{"formula": "monoclinic InVP2Cl2", "sg": "Pm, monoclinic", "case": "ε_biax = +1% in the (100) plane", "xc": "rev-vdW-DF2", "net moment [μB per atom]": 0.33}
{"formula": "cubic KTaO3 (potassium tantalate)", "sg": "Pm-3m, cubic", "case": "ε_biax = -2.4% in the (001) plane", "xc": "GW (G₀W₀@LDA)", "calculated smallest direct gap [eV]": 4.370, "measured": "unstrained KTaO3 (Pm-3m): smallest direct gap = 4.15 eV (295 K, spectroscopic ellipsometry)"}
{"formula": "orthorhombic Hf3SnO8", "sg": "Amm2, orthorhombic", "xc": "GW (G₀W₀@PBE)", "calculated band gap [eV]": 4.41}
{"formula": "orthorhombic Sr2ZrTiO6", "sg": "Pmm2, orthorhombic", "case": "constrained to the Ba2ZrTiO6 lattice", "xc": "PBE", "calculated band gap [eV]": 2.47}
{"formula": "cubic PbSrZr2O6", "sg": "Fm-3m, cubic", "xc": "MACE-MPA-0 (machine-learned potential)", "bulk modulus [GPa]": 159}
{"formula": "orthorhombic SnCoO2", "sg": "Pmmm, orthorhombic", "xc": "PBE", "remark": "doubtful", "energy of formation [eV per atom]": -0.58}
{"formula": "tetragonal SnSc2S2Te2", "sg": "I-4m2, tetragonal", "xc": "PET-MAD-S 1.6 (machine-learned potential)", "remark": "without LO-TO splitting", "top optical phonon [cm⁻¹]": 284}
{"formula": "tetragonal Ti5C2N3", "sg": "I4/mmm, tetragonal", "case": "-3% [001] uniaxial strain", "xc": "PBE", "lattice constant a [Å]": 3.044, "lattice constant c [Å]": 20.78, "density [g/cm³]": 5.267, "mean distance to the nearest neighbour [Å]": 2.071, "shortest distance from C to its first shell of neighbours [Å]": 2.063, "longest distance from C to its first shell of neighbours [Å]": 2.152}
{"formula": "rhombohedral ordered NiS0.5Te0.5", "sg": "R3m, rhombohedral", "xc": "LDA", "volume [Å³ per atom]": 16.2}
{"formula": "Hf2TiCN2", "sg": "Imm2", "xc": "PBEsol", "density of states within about 0.2 eV of the Fermi level [states/eV per atom]": 0.312}
{"formula": "orthorhombic MgAu2SiS4", "sg": "Pmn21, orthorhombic", "xc": "LDA", "remark": "doubtful", "hole mass (harmonic mean over directions) [m_e]": 0.746}
{"formula": "rhombohedral ordered GaSe0.5S0.5", "sg": "R3m, rhombohedral", "case": "under +3.38% shear between [1-100] and [0001]", "xc": "PET-OMat-S+D3(BJ) (machine-learned potential)", "energy relative to the unstrained cell [meV/atom]": 0.793, "shear stress [GPa]": 0.355}
{"formula": "cubic NaPt2", "sg": "Fd-3m, cubic", "case": "constrained to the NaAg2 lattice", "xc": "LDA", "calculated band gap [eV]": 0.00}
{"formula": "CrCoSeTe", "sg": "P3m1", "xc": "MACE-MPA-0 (machine-learned potential)", "volume [Å³ per atom]": 18.3}
{"formula": "HgZnTe2", "sg": "P-4m2", "case": "-0.75% uniaxial strain along [110]", "xc": "PBEsol", "mean transverse strain [%]": 0.296}
{"formula": "trigonal NbWSe2Te2", "sg": "P3m1, trigonal", "case": "ε_biax = -2% in the (0001) plane", "xc": "PBE+D3(BJ)", "lattice constant a [Å]": 3.381, "lattice constant c [Å]": 13.20, "density [g/cm³]": 8.767, "mean distance to the nearest neighbour [Å]": 2.616, "shortest distance from Nb to its first shell of neighbours [Å]": 2.565, "longest distance from Nb to its first shell of neighbours [Å]": 2.768}
{"formula": "trigonal Sc2Al3BN6", "sg": "P3m1, trigonal", "xc": "PBE", "density [g/cm³]": 3.273, "mean distance to the nearest neighbour [Å]": 1.848, "lattice constant a [Å]": 3.192, "lattice constant c [Å]": 15.28, "mean distance from the Sc site to its 4 nearest neighbours [Å]": 2.041}
{"formula": "2H-copper aluminum oxide", "xc": "WC", "calculated smallest direct gap [eV]": 2.498}
{"formula": "tetragonal YNbO4 (yttrium niobate)", "sg": "P-4m2, tetragonal", "xc": "LDA", "lattice constant a [Å]": 3.531, "lattice constant c [Å]": 5.279, "density [g/cm³]": 6.200, "measured": "YNbO4 (β-fergusonite, C2/c): density = 5.57 g/cm³ (calculated from cell)"}
{"formula": "tetragonal YSc2InN4", "sg": "I4/mmm, tetragonal", "xc": "PET-OMAD-S (machine-learned potential)", "shear modulus (Hill average) [GPa]": 116.7, "Young's modulus (Hill average) [GPa]": 288.5, "elastic constant C11 [GPa]": 333.1, "elastic constant C12 [GPa]": 91.02, "elastic constant C13 [GPa]": 114.9, "elastic constant C33 [GPa]": 337.8}
{"formula": "hexagonal CaBe3O4", "sg": "P-62c, hexagonal", "xc": "r²SCAN", "remark": "doubtful: it includes the strain energy of another functional's geometry", "energy of formation [eV per atom]": -3.00}
{"formula": "NaLaZr2O6", "sg": "Imm2", "xc": "r²SCAN", "lattice constant a [Å]": 5.808, "lattice constant b [Å]": 8.095, "lattice constant c [Å]": 5.752, "density [g/cm³]": 5.408, "mean distance to the nearest neighbour [Å]": 2.149}
{"formula": "tetragonal CePdGa6", "sg": "P4/mmm, tetragonal", "case": "ε_biax = -1% in the (100) plane", "xc": "r²SCAN", "energy relative to the unstrained cell [meV/atom]": 1.863, "mean in-plane stress, positive in tension [GPa]": -1.429}
{"formula": "trigonal LaYO3 (lanthanum yttrium oxide)", "sg": "P3m1, trigonal", "xc": "PBEsol0", "calculated smallest direct gap [eV]": 6.689}
{"formula": "orthorhombic GeSi5", "sg": "Pmma, orthorhombic", "case": "-2.4% uniaxial deformation along [010], cell otherwise fixed", "xc": "GLLB-SC", "remark": "doubtful: the k-points may have missed a band edge, or a crossing of bands", "calculated band gap [eV]": 0.71}
{"formula": "GeTaVS6", "case": "two-dimensional crystal, constrained to the SnTaVS6 lattice", "xc": "r²SCAN", "electron affinity [eV]": 5.46}
{"formula": "trigonal In4TeSe2S", "sg": "P3m1, trigonal", "xc": "MACE-MPA-0+D3(BJ) (machine-learned potential)", "shear modulus (Hill average) [GPa]": 12.19, "Young's modulus (Hill average) [GPa]": 31.51, "elastic constant C11 [GPa]": 57.20, "elastic constant C12 [GPa]": 21.96, "elastic constant C13 [GPa]": 11.67, "elastic constant C33 [GPa]": 34.03}
{"formula": "defect chalcopyrite cadmium gallium selenide", "xc": "PBE+D3", "elastic constant C33 [GPa]": 50.20, "elastic constant C44 [GPa]": 27.13, "Poisson's ratio (Hill average)": 0.283, "longitudinal speed of sound in a polycrystal [km/s]": 3.474, "transverse speed of sound in a polycrystal [km/s]": 1.911, "elastic Debye temperature [K]": 213.7}
{"formula": "monoclinic Pt3CoB4", "sg": "Pm, monoclinic", "xc": "r²SCAN", "density of states within about 0.2 eV of the Fermi level [states/eV per atom]": 0.223}
{"formula": "Zr2NTe", "sg": "P4/mmm", "xc": "optB88-vdW", "volume [Å³ per atom]": 19.8}
{"formula": "monoclinic SrTiGeO5", "sg": "P21/c, monoclinic", "xc": "r²SCAN", "calculated band gap [eV]": 3.37}
{"formula": "K3TaNb2O9", "sg": "P4mm", "case": "+3% uniaxial strain along [110]", "xc": "MACE-MPA-0 (machine-learned potential)", "energy relative to the unstrained cell [meV/atom]": 8.264, "uniaxial stress, positive in tension [GPa]": 6.593}